Computed values

formula  symmetry  system  method  remark  result  experiment
Y3PdAg2  P-3m1  -  PBEsol  -  elastic constant C33 135.2 GPa; elastic constant C44 30.51 GPa; Poisson's ratio (Hill average) 0.330; longitudinal speed of sound in a polycrystal 4.162 km/s; transverse speed of sound in a polycrystal 2.099 km/s; elastic Debye temperature 249.3 K  -
pilsenite (Bi4Te3)  -  -  PBEsol  without LO-TO splitting  top optical phonon 133 cm⁻¹  Bi4Te3 (R-3m): highest zone-centre phonon 132.2 cm⁻¹ (film, 50 nm, Raman)
SrLa2TiO6  R-3, #148  -  SevenNet-0 (machine-learned potential)  -  shear modulus (Hill average) 43.16 GPa; Young's modulus (Hill average) 111.4 GPa; elastic constant C11 187.9 GPa; elastic constant C12 79.24 GPa; elastic constant C13 31.35 GPa; elastic constant C33 154.3 GPa  -
Ti3S3Se2Te  R3, #146  -  HSE06+D3(BJ)  -  volume 19.9 Å³ per atom  -
LiCdPTe4  I-4, #82  under uniaxial strain of -0.8% in the [110] direction  HSE06  -  lattice constant c 10.62 Å; density 4.577 g/cm³; mean distance to the nearest neighbour 2.553 Å; shortest distance from Cd to its first shell of neighbours 2.838 Å; longest distance from Cd to its first shell of neighbours 2.839 Å; mean transverse strain 0.256 %  -
L10 TiAl  -  under uniaxial strain of -2% in the [001] direction  EAM (force field)  without LO-TO splitting  top optical phonon 425 cm⁻¹  -
Sr6ZrO8  Fm-3m  -  SevenNet-0 (machine-learned potential)  -  volume 17.8 Å³ per atom  -
Ba2ZnSi  R3m, #160  -  PET-OMAD-S (machine-learned potential)  -  energy of formation -0.32 eV per atom  -
cubic V3Si  -  under uniaxial strain of -2% in the [110] direction  MS-PBEl  -  density of states within about 0.2 eV of the Fermi level 1.395 states/eV per atom; energy relative to the unstrained cell 1.146 meV/atom; uniaxial stress, positive in tension -2.648 GPa  -
LiNbOsPb  F-43m, #216  -  LDA  -  energy of formation -0.03 eV per atom  -
Hf2CrN3  Immm  -0.75% biaxial strain in the (001) plane  PBEsol  without LO-TO splitting  top optical phonon 647 cm⁻¹  -
InAlAsSb  P-4m2  -  HSE06  -  calculated smallest direct gap 0.855 eV  -